RhGa0.233Mg0.767 (Pm-3m), random alloy; r2SCAN; cell volume per atom: 14.4 Å³/atom
BaZr0.2Si0.8(PO4)2 (C2/m), randomly mixed alloy; r2SCAN; cell volume per atom: 13.0 Å³/atom
MgSi(P0.8835As0.1165)2 (I-42d), randomly mixed alloy; r2SCAN; cell volume per atom: 21.1 Å³/atom
Sr2Cu(BO3)2 (P2_1/c); r2SCAN; cell volume per atom: 12.3 Å³/atom; vs lab value: volume 12.26 Å³/atom (diffraction)
LiPdPaS3 (Cmcm); r2SCAN+rVV10; cell volume per atom: 20.1 Å³/atom
dolomite-type SrSn(BO3)2 (R-3); r2SCAN; cell volume per atom: 11.9 Å³/atom; vs lab value: volume 11.82 Å³/atom (diffraction)
Ca2ZnN2 (I4/mmm); r2SCAN; cell volume per atom: 15.9 Å³/atom; vs lab value: volume 16.26 Å³/atom (diffraction)
Ag1.467Cu0.533ZnSnS4 (I-42m), random alloy; r2SCAN; cell volume per atom: 22.0 Å³/atom
Co2MnSi0.5Sn0.5 (Fm-3m), randomly mixed alloy; r2SCAN; cell volume per atom: 12.0 Å³/atom
LaCuGa3 (I4mm); r2SCAN; cell volume per atom: 19.1 Å³/atom; vs lab value: volume 19.17 Å³/atom (293 K, diffraction)
SrW0.35Mo0.65O4 (I4_1/a), randomly mixed alloy; r2SCAN; cell volume per atom: 14.6 Å³/atom
SbAs2 (C2/m); r2SCAN+rVV10; cell volume per atom: 24.9 Å³/atom
Hf0.5Zr0.5C (Fm-3m), random alloy; r2SCAN; cell volume per atom: 12.8 Å³/atom
(In0.375La0.625)2O3 (Ia-3), randomly mixed alloy; r2SCAN (remark: The cell didn't keep the structure that is given, since its atoms moved up to 0.9 Å from their sites, so its values are those of a distorted form); cell volume per atom: 16.3 Å³/atom
MoP (I4_1md); r2SCAN; cell volume per atom: 14.4 Å³/atom; vs lab value: MoP (P-6m2): volume 14.35 Å³/atom (diffraction)
Ni0.875Cr0.125O (Fm-3m), randomly mixed alloy; r2SCAN+U; cell volume per atom: 9.3 Å³/atom
β-MgMoO4; r2SCAN; cell volume per atom: 13.4 Å³/atom; vs lab value: volume 13.23 Å³/atom (293 K, diffraction)
SnB4O7 (Pmn2_1); r2SCAN; cell volume per atom: 8.5 Å³/atom
Sr0.1Ba0.9WO4 (I41/a), random alloy; r2SCAN; cell volume per atom: 16.6 Å³/atom
Ni0.083Mg0.917Ta2O6 (P4_2/mnm), randomly mixed alloy; r2SCAN+U; cell volume per atom: 11.4 Å³/atom
Cr3CP (Cmcm); r2SCAN; cell volume per atom: 11.3 Å³/atom
rock-salt PbSe; r2SCAN+rVV10; cell volume per atom: 28.9 Å³/atom; vs lab value: volume 28.45 Å³/atom (120 K, diffraction)
Au3In0.5Sc0.5 (Pmmn), randomly mixed alloy; r2SCAN; cell volume per atom: 18.2 Å³/atom
ZrGe0.5Si1.5 (Cmcm), random alloy; r2SCAN; cell volume per atom: 17.1 Å³/atom
LiAg2UCl8 (P2/m); r2SCAN+rVV10; cell volume per atom: 24.7 Å³/atom
Ca0.5Tm0.5Ni2Ge2 (I4/mmm), randomly mixed alloy; r2SCAN; cell volume per atom: 15.9 Å³/atom
Cd0.5Zn0.5SnAs2 (I-42d), randomly mixed alloy; r2SCAN+rVV10; cell volume per atom: 26.4 Å³/atom
BaSn2O3 (Pca2_1); r2SCAN+rVV10; cell volume per atom: 19.6 Å³/atom
AgMg2AlSe4 (I-42m); r2SCAN+rVV10; cell volume per atom: 25.2 Å³/atom
Ta0.75Au0.25 (Im-3m), randomly mixed alloy; r2SCAN; cell volume per atom: 17.7 Å³/atom
LaV0.25Sc0.75O3 (Pnma), randomly mixed alloy; r2SCAN+U; cell volume per atom: 13.0 Å³/atom
Lu1.5Sc0.5Si2O7 (C2/m), random alloy; r2SCAN; cell volume per atom: 12.3 Å³/atom